Simulation summary

KMn₂H₅ (space group I222, orthorhombic)
functional: r²SCAN
maximum on-site magnetic moment: 3.49 μ_B
volume magnetization μ0M: 0.00 T
energy advantage of parallel spin alignment over the best alternative arrangement: -40 meV per magnetic atom

MnSc2S4 (space group Fd-3m)
functional: GGA-PBE
maximum on-site magnetic moment: 4.04 μ_B
volume magnetization μ0M: 0.00 T
energy advantage of parallel spin alignment over the best alternative arrangement: -15 meV per magnetic atom
lab value: ordered moment 5.27 μB (cubic spinel, single crystal, for Mn, 1.38 K, single-crystal neutron diffraction refinement)

Mn₂Cu₂BeP₂ (space group Cmcm, orthorhombic)
functional: r²SCAN+rVV10
average volume per atom: 12.2 A^3/atom

Rb₂CrO₃ (space group C2/m, monoclinic)
functional: r²SCAN+U
average volume per atom: 19.3 A^3/atom